At the HSE06 hybrid DFT level, K3Ag3Sb2 (R-3m) shows a calculated band gap of 1.79 eV.

At the r²SCAN+D3(BJ) level, α-arsenic shows a calculated band gap of 0.00 eV. Experiment gives As (amorphous) a band gap of 1.18 eV (300 K).

At the HSE06 hybrid DFT level, the (100) surface plane of tetragonal MnCoGa (I4mm) (thickness t = 7.4 Å) shows a calculated band gap of 0.00 eV.

At the HSE12s level, orthorhombic Au3AgSn2 (Cmcm) shows a calculated band gap of 0.00 eV.

At the r²SCAN+D3(BJ)-ATM level, tetragonal Nb2Te (P4/nmm) shows a calculated band gap of 0.00 eV.

According to HSE06 hybrid DFT, a (001) film of Pt5Ni4 (about 8 Å thick ({210} on the underlying cubic axes), with Ir for the outermost Ni) has a calculated band gap of 0.00 eV.

According to HSE06+D3(BJ), a sheet of Pt4S5Te3 (Pm) (1 layer) has a calculated band gap of 1.16 eV.

At the r2SCAN meta-GGA level, a (111) film of Mn3Rh (about 8 Å thick) shows a calculated band gap of 0.00 eV.

According to r2SCAN meta-GGA, orthorhombic Ca5Ga2N4 (Cmce) has a calculated band gap of 0.00 eV.

At the r2SCAN meta-GGA level, the (11-20) surface plane of trigonal ScPbIO6 (P312) (thickness t = 10.7 Å) shows a calculated band gap of 2.62 eV.

At the GW (G0W0 from r²SCAN) level, hexagonal TlBr (thallium bromide) (P6_3/mmc) shows a calculated band gap of 3.60 eV. As measured, TlBr (Pm-3m) has a band gap of 2.68 eV.

At the DFT (PBEsol) level, a (001) film of Mn3P (about 9 Å thick) (remark: not the ground state; doubtful) shows a calculated band gap of 0.00 eV.